crystal & symmetry & system & measured & functional & remark & result \\
\hline
KHgAs & P63/mmc & (11-20) surface, film thickness 4.5 Å & bulk KHgAs (P63/mmc): band gap 0.14 eV (single crystal, thermal activation fit of resistivity) & PBE+D3 & - & calculated minimum vertical band gap 1.004 eV \\
rhombohedral BN & - & nanosheet, 2L & - & HSE06 hybrid DFT & doubtful & VBM depth below vacuum 6.6 eV \\
OsRuAs4 & P2/m & - & - & B3LYP & - & calculated largest eigenvalue gap in the neighborhood of the Fermi level 1.586 eV; calculated energy separation between the highest filled and lowest empty states 1.586 eV \\
ordered AgCl0.6Br0.4 & Immm & - & - & GGA-PBE & - & average electron effective mass 0.23 mₑ \\
GdYAl2O6 & R32 & - & - & MACE-MPA-0 (machine-learned potential) & - & mean atomic volume 10 A^3/atom \\
CeTiS2 & R-3m & (11-20) surface, film thickness 3.7 Å & - & GGA-PBEsol & - & average nearest-neighbour interatomic distance 2.440 Å; z_max − z_min of the slab's atomic positions 2.235 Å; shortest nearest-neighbor distance 2.348 Å \\
Ag3Pb3AuSb & Pmm2 & Bi-for-Sb substitution, 1 out of 4 & - & GGA-PBEsol & - & substitution energy E_sub 0.0 eV \\
HfPtSSe3 & Pm & - & - & DFT-LDA & doubtful: it includes the strain energy of another functional's geometry & E_f -0.9 eV per atom \\
φ-AgIn2 & I4/mcm & - & - & PW91 & doubtful: it includes the strain energy of another functional's geometry & E_f 0.0 eV per atom \\
SnSi5C6 & P3m1 & neutral Si vacancy defect (site 3 of 5), relative to the pure elements, supercell of 48 atoms & - & PET-OMat-S+D3(BJ) (machine-learned potential) & - & defect formation energy 7.1 eV \\
ordered W0.75Mo0.25Si2 & P2/m & - & - & GGA-PBE & - & near-Fermi-level density of states (DOS, window half-width ≈ 0.4 eV) 0.122 states/eV per atom \\
Ti2TaPd3Ge3 & Amm2 & - & - & GGA-PBE & - & mean atomic volume 16 A^3/atom \\
Sb3GaSe3STe2 & Cm & - & - & DFT-LDA & doubtful: it includes the strain energy of another functional's geometry & ΔE_mix vs. Cm Sb3GaSe4Te2 and Cm Sb3GaS4Te2 4.176 meV atom⁻¹ \\
BaPbNb2O6 & P4/mmm & neutral O vacancy (2-fold site), 40-atom cell, from the pure elements & - & MACE-MPA-0 (machine-learned potential) & - & defect formation energy 3.9 eV \\
BaPb & Cmcm & (100) surface, film thickness 5.3 Å & - & GGA-PBE & - & near-Fermi-level density of states (DOS, window half-width ≈ 0.2 eV) 1.423 states/eV per atom \\
α-PbF2 & Pnma & - & PbF2 (phase not stated): band gap 5.8 eV (300 K) & r2SCAN meta-GGA & - & calculated electronic band gap 4.9 eV \\
PdPt2Ni3Ge2Si & Pm & - & - & r2SCAN meta-GGA & doubtful: it includes the strain energy of another functional's geometry & E_f -0.4 eV per atom \\
Ge5Si & P3m1 & P-for-Si substitution, 1 out of 4 & - & GGA-PBEsol & - & lattice parameter along the a axis 4.002 Å; cell parameter along the c axis 9.720 Å; avg. dopant–NN distance (4 neighbors) 2.435 Å; relative change in mean atomic volume 0.948 % \\
Ti3Ta3Al2C4 & P3m1 & - & - & r2SCAN meta-GGA & - & lattice parameter along the a axis 3.105 Å; cell parameter along the c axis 18.71 Å \\
In2AlPSb2 & Cm & (010) surface, film thickness 8.8 Å & - & GGA-PBEsol & - & average nearest-neighbour interatomic distance 2.520 Å; z_max − z_min of the slab's atomic positions 7.374 Å; shortest nearest-neighbor distance 2.318 Å \\
TiO2 & P3121 & (10-11) surface, film thickness 7.8 Å & TiO2 (rutile, P42/mnm): mean surface energy 2.2 J/m² (calorimetry) & r2SCAN meta-GGA & doubtful: it includes the strain energy of another functional's geometry & surface energy 0.3 J m⁻² \\
Co2Cu2Al & I4/mmm & (001) surface, film thickness 14.6 Å & - & GGA-PBE & - & average nearest-neighbour interatomic distance 2.459 Å; z_max − z_min of the slab's atomic positions 13.02 Å; shortest nearest-neighbor distance 2.439 Å \\
rock-salt TiC & Fm-3m & - & bulk modulus 241 GPa (single crystal, 298 K) & r2SCAN meta-GGA & - & incompressibility 263 GPa \\
SnSSe & P21/m & sheet, 1 layer & - & HSE03 & - & VBM depth below vacuum 6.6 eV \\
Al5B2P7 & Cm & Hg substituting for Al (site 1 of 3), 1 in 10 & - & r2SCAN meta-GGA & - & calculated largest eigenvalue gap in the neighborhood of the Fermi level 0.674 eV; calculated energy separation between the highest filled and lowest empty states 0.000 eV \\
In3GaP3As & R3m & neutral P-on-Ga antisite, 32-atom cell & - & GGA-PBEsol & - & total spin moment ms of the cell 0.060 μB; largest single-site spin moment (m_max) 0.003 μB \\
Cs12O2Br5Cl3 & R32 & - & - & GGA-PBEsol & - & average electron effective mass 0.37 mₑ \\
ordered Sn0.2Ge0.8C & F222 & - & - & GGA-PBE & - & mean atomic volume 13 A^3/atom \\
Sb4Se3Te3 & P-1 & neutral Te vacancy (6-fold site), 30-atom cell, from the pure elements & - & r²SCAN+D3(BJ) & doubtful: it includes the strain energy of another functional's geometry & defect formation energy 1.5 eV \\
Sc2Nb2AlGa3Sb4 & Cm & - & - & GGA-PBE & doubtful: it includes the strain energy of another functional's geometry & ΔE_mix vs. Amm2 ScNbGa2Sb2 and Amm2 ScNbAl2Sb2 17.69 meV atom⁻¹ \\
RbNaLi2O2 & Pmn21 & (100) surface, 5.2 Å film & - & GGA-PBEsol & - & VBM depth below vacuum 2.7 eV \\
HgZnSSe & R3m & (11-20) surface, film thickness 4.1 Å & - & GGA-PBE & - & E_vac − E_CBM 3.9 eV \\